First-principles data

When CaMnSi (space group P4/nmm, tetragonal) is calculated with rVV10, the DOS within ~0.4 eV of E$_{F}$ is 0.740 states/eV per atom, the near-E$_{F}$ spin polarization is -10.31 % and the maximum local spin moment is 1.851 Bohr magnetons. Experiment gives CaMnSi (P4/nmm) an ordered moment of 2.84 μB (powder, for Mn, neutron diffraction).

When NaCuMoN$_{2}$ (space group P$\bar{4}$m2, tetragonal) is calculated with DFT (PBE), the DOS within ~0.4 eV of E$_{F}$ is 0.529 states/eV per atom.

When a neutral Nb-on-Al antisite defect (next to 8 Al, 2 Nb and 2 W) in NbWAl$_{6}$ (space group P4/mmm, tetragonal) (supercell size: 32 atoms) is calculated with DFT (r2SCAN), the DOS within ~0.4 eV of E$_{F}$ is 0.364 states/eV per atom.

When a neutral S-on-Nb antisite defect in a sheet of NbS$_{2}$ (supercell size: 36 atoms) is calculated with GFN1-xTB (tight binding), the DOS within ~0.4 eV of E$_{F}$ is 0.767 states/eV per atom.

We ran DFT-LDA on Zr at the Hf position (4-fold site) in Hf$_{3}$Ge$_{2}$ (space group P4/mbm, tetragonal) (dopant: Zr, 8.33%) and found that its DOS within ~0.4 eV of E$_{F}$ is 0.647 states/eV per atom.

We ran DFT (PBE) on Sb at the Si position (3-fold site) in Si$_{2}$CGe (space group R3m, rhombohedral) (dopant: Sb, 25%) and found that its DOS within ~0.4 eV of E$_{F}$ is 0.250 states/eV per atom.

We ran DFT (PBE) on a neutral N vacancy in InGaNAs (space group R3m, rhombohedral) (-1% biaxial strain in the (0001) plane of the ordered structure, 28-atom supercell) and found that its DOS within ~0.4 eV of E$_{F}$ is 0.203 states/eV per atom.

We ran r²SCAN+rVV10 on a neutral Fe vacancy in C16 Zr$_{2}$Fe (supercell size: 24 atoms) and found that its DOS within ~0.4 eV of E$_{F}$ is 1.034 states/eV per atom.

We ran GFN1-xTB (tight binding) on Si$_{3}$Ge (space group Cc, monoclinic) and found that its DOS within ~0.4 eV of E$_{F}$ is 0.183 states/eV per atom and its mixing energy relative to Si and Ge in the Ia$\bar{3}$ structure is -75.35 meV atom⁻¹.

We ran DFT (PBEsol) on a neutral Ga-on-Sb antisite defect (site 2 of 2) in Ga$_{3}$PSb$_{2}$ (space group P3m1, trigonal) (supercell size: 24 atoms) (remark: doubtful) and found that its DOS within ~0.4 eV of E$_{F}$ is 0.182 states/eV per atom.

We ran DFT (r2SCAN) on Ba at the Sr position in orthorhombic SrCuO$_{2}$ (1 out of 8) and found that its DOS within ~0.4 eV of E$_{F}$ is 0.168 states/eV per atom.

When CoPI (space group Pca2$_{1}$, orthorhombic) is calculated with rev-vdW-DF2, the DOS within ~0.4 eV of E$_{F}$ is 0.641 states/eV per atom.

When Pt2SSe3 (space group P3m1) is calculated with PBE+D3(BJ), the DOS within ~0.4 eV of E$_{F}$ is 0.232 states/eV per atom.

When Zr substituting for Hf in MoSi2-type Hf2Cu (space group I4/mmm) (1 in 18) is calculated with DFT (PBEsol), the DOS within ~0.4 eV of E$_{F}$ is 0.608 states/eV per atom.

We ran DFT-LDA on h-ZrRuP (space group P-62m) and found that its DOS within ~0.4 eV of E$_{F}$ is 0.515 states/eV per atom.

When a neutral Al-on-Pd antisite defect in δ-Pd$_{2}$Al$_{3}$ (supercell size: 30 atoms) is calculated with TPSS, the DOS within ~0.4 eV of E$_{F}$ is 0.217 states/eV per atom.